Q: What does HSE06 give for BaMnGa2Ge (P4/mmm) (+2.4% biaxial strain in the (100) plane)?
A: The theoretical band gap is 0.0 eV.

Task: estimate the PBEsol result for β-NaS (P63/mmc) (remark: without LO-TO splitting).
Answer: top optical phonon 442 cm⁻¹
Experimentally, it has a highest zone-centre phonon of 450 cm⁻¹ (powder, Raman).

Task: estimate the optB86b-vdW result for Ba$_{2}$SrCaCu (P4/mmm) (remark: doubtful: it includes the strain energy of another functional's geometry).
Answer: energy of formation 0.0 eV per atom

Q: What does LAK give for Ga$_{3}$AlPAs$_{3}$ (R3m) (P = 6 GPa)?
A: The theoretical smallest direct gap is 2.073 eV.

Q: What does PBEsol give for MoCu (P21/m) (on the lattice of MoAg)?
A: The resistivity at 300 K is 26 μΩ cm.

Task: estimate the r2SCAN+rVV10 result for YCoBN (P4/nmm).
Answer: volume 11 Å³ per atom

Task: estimate the PBEsol result for Cu$_{2}$AlBSe$_{4}$ (I$\bar{4}$).
Answer: theoretical smallest direct gap 1.387 eV

Task: estimate the rMS-RPBEl result for AuPd2Zn (P4/mmm).
Answer: theoretical band gap 0.0 eV